DFT results

formula  space group  case  expt.  functional  remark  formation energy [eV atom⁻¹]
CsDyZnTe3  Cmcm, orthorhombic  -  -  SCAN  -  -1.22
orthorhombic LaGaO3  Pnma  -  -  HSE  -  -2.80
Dy3Ga5O12  Ia-3d, cubic  -  -  PBE+D3  -  -2.62
Ta2AlC MAX phase  P63/mmc, hexagonal  -  -  r²SCAN  -  -0.59
alpha-WCl6  -  at the r2SCAN+rVV10 geometry  formation enthalpy -602.5 kJ/mol (298 K)  RPA  -  -0.89
rock-salt CsH  Fm-3m  -  formation enthalpy -0.281 eV per atom (at 298 K, from a table of recommended values)  SCAN  -  -0.27
rhombohedral SbI3  R-3  -  formation enthalpy -100 kJ/mol (298 K)  GGA-PBEsol  -  -0.33
rutile OsO2  -  -  formation enthalpy -70.4 kcal/mol, or -1.02 eV/atom (298 K)  r2SCAN, corrected for spin-orbit coupling  -  -1.08
BiCuOSe  P4/nmm, tetragonal  -  -  GGA-PBE  -  -0.64
In2BP3O12  P63/m, hexagonal  -  -  optB88-vdW  -  -2.23
SrO2  I4/mmm  -  formation enthalpy -2.216 eV/atom (298 K)  BLYP  -  -1.97
NiO  Fm-3m  -  formation enthalpy -239.7 kJ/mol (298.15 K)  r²SCAN  -  -1.17
SrSn2Se4  Fdd2, orthorhombic  -  -  r²SCAN  it relaxed far from the starting structure  -0.96
akimotoite (MgSiO3)  R-3  -  formation enthalpy -1486.6 kJ/mol, or -3.0815 eV/atom (ilmenite, 298.15 K)  HSEsol  -  -2.95
Na2SO3  P-3, trigonal  -  formation enthalpy -263.1 kcal/mol (298 K)  vdW-DF2  -  -1.80
NH4Cl  P-43m  -  NH4Cl (sal ammoniac, Pm-3m): formation enthalpy -75.15 kcal/mol  BEEF-vdW  -  -0.55
Ba2ZnWO6  Fm-3m  -  -  r2SCAN+D3  -  -2.75
RbBiGeS4  P21/c  -  -  B3LYP  it relaxed far from the starting structure  -0.71
rhombohedral BiI3  -  -  formation enthalpy -0.391 eV/atom (298 K)  r²SCAN  -  -0.53
dimorphite (As4S3)  Pnma, orthorhombic  -  -  r2SCAN+rVV10  -  -0.12
ErBiW2O9  Pnma, orthorhombic  -  -  LAK  -  -2.59
CrSi  P213, cubic  -  formation enthalpy -15 kcal/mol (298 K)  HSE  -  0.01
pyrite-type OsS2  Pa-3  -  formation enthalpy -34.9 kcal/mol, or -0.504 eV/atom (298 K)  HSE  -  -0.54
Eu2ZnGe2OS6  P-421m  -  -  vdW-DF2  -  -1.34